Formula  Symmetry  System  Functional  Remark  Result  measured
CF4 (tetrafluoromethane)  No. 15  at a pressure of 2 GPa  vdW-DF-C09  -  computed band gap 10.15 eV  -
NpS (neptunium monosulfide)  No. 225  under biaxial strain of +2.4% in the (001) plane  HSE12s  doubtful: the cells may be in different spin or electronic states, so their differences needn't come from the stated change  net magnetization 2.18 Bohr magnetons per atom  -
InAl3AsSb3  No. 25  -  SOGGA11  -  ΔEf -0.20 eV/atom  -
Ca6MoWO12  No. 148  ε_[11-20] = +2%, uniaxial  DFT-PBEsol  doubtful  reciprocal of the direction-averaged inverse hole effective mass 3.218 m_0  -
Ga2Sn4BiAs  No. 39  +3.6% equibiaxial strain in (001), other strain components zero  DFT-HSE06  -  computed band gap 0.00 eV  -
MgHgZnSe3  No. 186  at a pressure of 6 GPa  DFT-HSE06  -  effective mass of electrons 0.12 m_0  -
RaAgSF  No. 129  ε_[001] = +1.5%, uniaxial  DFT-r2SCAN  -  effective mass of electrons 0.31 m_0  -
Zr2Nb3CrN6  No. 156  -  DFT-PBEsol  -  net magnetization 0.16 Bohr magnetons per atom  -
Zr4GaSi  No. 97  -  DFT-HSE06  -  elastic stiffness coefficient c33 240.9 GPa; elastic stiffness coefficient c44 99.88 GPa; Poisson's ratio from the Hill-averaged bulk and shear moduli 0.223; longitudinal wave speed cL in a polycrystal 5.995 km/s; isotropic aggregate VS 3.582 km/s; Debye temperature from elastic constants 436.0 K  -
InGa3N4  No. 160  -  DFT-PBEsol  -  effective mass of electrons 0.09 m_0  -
GdCoIn5  No. 123  -  DFT-PBEsol  -  elastic stiffness coefficient c13 48.71 GPa; elastic stiffness coefficient c33 135.8 GPa; elastic stiffness coefficient c44 37.96 GPa; largest single-site spin moment (m_max) 6.998 μB; Poisson's ratio from the Hill-averaged bulk and shear moduli 0.268; longitudinal wave speed cL in a polycrystal 3.916 km/s  -
Hf3TiPt6  No. 38  under biaxial strain of -0.5% in the (001) plane  DFT-r2SCAN  -  longest Ti bond length in the first coordination shell 3.408 Å; out-of-plane strain ε⊥ for the (001) orientation 0.418 %  -
NaClF  No. 139  under biaxial strain of +1.6% in the (110) plane  DFT-HSE06  -  out-of-plane strain ε⊥ for the (110) orientation -1.087 %  -
Na3VTe4  No. 217  -  PET-OMAD-S (machine-learned potential)  -  ΔEf -0.53 eV/atom  -
Nb2Mn2FeAl  No. 63  -  MS0  doubtful: it includes the strain energy of another functional's geometry  ΔEf -0.21 eV/atom  -
Cu2ZnSnS4 (copper zinc tin sulfide)  No. 82  at a pressure of 16 GPa  MACE-MPA-0 (machine-learned potential)  -  atomic volume 17.3 Å³ per atom  Cu2ZnSnS4 (I-4) at ambient pressure: volume = 20.02 Å³/atom (293 K, diffraction)
fct CoPt  -  -  WC  -  computed band gap 0.00 eV  CoPt (phase not stated): band gap = 0 eV (metallic, no gap)
Hf3NiC  No. 63  -  PBEsol+DMFT  -  computed band gap 0.00 eV  -
Ba2GaNbO6  No. 123  -  DFT-HSE06  -  computed lowest direct band-gap energy E_dir 2.556 eV  -
zinc aluminate spinel  No. 227  -  PET-OMat-S (machine-learned potential)  -  atomic volume 9.8 Å³ per atom  volume = 9.46 Å³/atom (diffraction)
InAl3N2As2  No. 8  at a pressure of 3 GPa  DFT-PBEsol  -  density of states N(E) averaged over approximately EF ± 0.2 eV 0.075 states/eV per atom  -
BaIrAlO6  No. 162  -  vdW-DF  -  net magnetization 0.00 Bohr magnetons per atom  -
V3Ta5  No. 123  under biaxial strain of +2% in the (001) plane  PET-OMat-S (machine-learned potential)  -  energy difference ΔE with respect to the unstrained lattice 6.730 meV/atom; average in-plane stress (tensile positive) 3.188 GPa  -
Cs2NaAgF6  Fm-3m  -  DFT (LDA)  -  longitudinal wave speed cL in a polycrystal 3.840 km/s; isotropic aggregate VS 1.825 km/s; Debye temperature from elastic constants 242.9 K  -
Cd2Zn4Se3S3  No. 1  -  DFT-PBEsol  -  effective mass of electrons 0.11 m_0  -
CsKGa2Pb2  No. 99  -  DFT-PBEsol  doubtful: the k-mesh, or the interpolation on it, may be too coarse  density of states N(E) averaged over approximately EF ± 0.2 eV 0.289 states/eV per atom  -
PbH3Cl  Cmc21  -  r2SCAN+D3(BJ)  -  computed lowest direct band-gap energy E_dir 4.072 eV  -
Mo3Ru2Ni  P-6m2  -  DFT-r2SCAN  -  length of lattice vector a 2.734 Å; c 13.06 Å; ρ_calc 10.77 g/cm^3; mean distance to the closest neighbouring atom 2.670 Å  -
AuCu2Al  No. 123  in the PdCu2Al lattice  EAM (force field)  doubtful: it relaxed to a cell whose proportions differ from the given one's by over 8%  Hill-averaged shear modulus GH 32.32 GPa; polycrystalline Young's modulus (Hill) 87.95 GPa; elastic stiffness coefficient c11 143.0 GPa; elastic stiffness coefficient c12 89.85 GPa; elastic stiffness coefficient c13 97.35 GPa; elastic stiffness coefficient c33 106.6 GPa  -
Zr2SSe3  -  2D slab  DFT-r2SCAN  -  conduction band minimum below the vacuum level 5.16 eV  -
Sc2In2Se3Te3  No. 6  at a pressure of 4 GPa  PBEsol+SOC  -  density of states N(E) averaged over approximately EF ± 0.2 eV 0.290 states/eV per atom  -
W2AlInS8  No. 12  C2/m ordering, 100% unlike pairs  B1WC  doubtful: it includes the strain energy of another functional's geometry  ΔE vs. Cm order -0.175 meV/atom  -